cubic Laves phase Ni2Y by r2SCAN meta-GGA => density of states within about 0.2 eV of the Fermi level 0.466 states/eV per atom
TaWMo2 [P2/m] by r2SCAN meta-GGA => density of states within about 0.2 eV of the Fermi level 0.377 states/eV per atom, mean Fermi velocity 7.766 10⁵ m/s, Drude plasma energy (mean over directions) 6.803 eV, resistivity times mean free path, ρλ (mean over directions) 9.894 10⁻¹⁶ Ω m²
AlCo2Nb [P4/mmm, #123] by DFT-LDA => density of states within about 0.2 eV of the Fermi level 0.695 states/eV per atom, mean Fermi velocity 3.994 10⁵ m/s
hexagonal close-packed Ti, +3% biaxial (0001) strain at constant perpendicular cell length by PW91 => density of states within about 0.2 eV of the Fermi level 1.167 states/eV per atom, mean Fermi velocity 2.577 10⁵ m/s, Drude plasma energy (mean over directions) 3.756 eV, Drude plasma energy (in the basal plane) 3.813 eV, Drude plasma energy (along c) 3.639 eV, resistivity times mean free path, ρλ (mean over directions) 11.84 10⁻¹⁶ Ω m²; vs measured: unstrained Ti (P63/mmc): plasma energy = 2.52 eV (Drude fit by eye to infrared optical constants)
ZnHgP [F-43m, #216] by DFT (PBEsol) => density of states within about 0.2 eV of the Fermi level 0.560 states/eV per atom, mean Fermi velocity 7.036 10⁵ m/s
In2NAs [R3m, #160] by r2SCAN+SOC => density of states within about 0.2 eV of the Fermi level 0.153 states/eV per atom, mean Fermi velocity 3.580 10⁵ m/s
L21 AlCu2Ti by r2SCAN meta-GGA => density of states within about 0.2 eV of the Fermi level 0.387 states/eV per atom, mean Fermi velocity 5.465 10⁵ m/s
Ga3Ti [P4/mmm, #123] by PBEsol+SOC => density of states within about 0.2 eV of the Fermi level 0.662 states/eV per atom, mean Fermi velocity 4.558 10⁵ m/s
C54 TiSi2 [Fddd, #70] by PW91 => density of states within about 0.2 eV of the Fermi level 0.364 states/eV per atom
NbMoHfC [P-6m2] by DFT (PBEsol) => density of states within about 0.2 eV of the Fermi level 0.783 states/eV per atom
alpha-Pt2Si, uniaxial strain ε = +2.25% along [100] by vdW-DF-C09 => density of states within about 0.2 eV of the Fermi level 0.257 states/eV per atom, mean Fermi velocity 10.35 10⁵ m/s, energy relative to the unstrained cell 3.487 meV/atom, uniaxial stress, positive in tension 2.955 GPa
Ga2Sr [P6/mmm, #191] by r2SCAN meta-GGA => density of states within about 0.2 eV of the Fermi level 0.394 states/eV per atom, mean Fermi velocity 5.744 10⁵ m/s, Drude plasma energy (mean over directions) 3.889 eV, Drude plasma energy (in the basal plane) 4.360 eV, Drude plasma energy (along c) 2.714 eV, resistivity times mean free path, ρλ (mean over directions) 21.18 10⁻¹⁶ Ω m²